| Compound | Symmetry | Theory | Result | expt. |
|---|---|---|---|---|
| MnZnCa2O5 | Ima2 | SCAN | theoretical E_g^dir 1.25 eV | - |
| Zr3GeO8 | I-42m | r2SCAN | atomic volume 11 Å3/atom | volume 10.91 Å³/atom (diffraction) |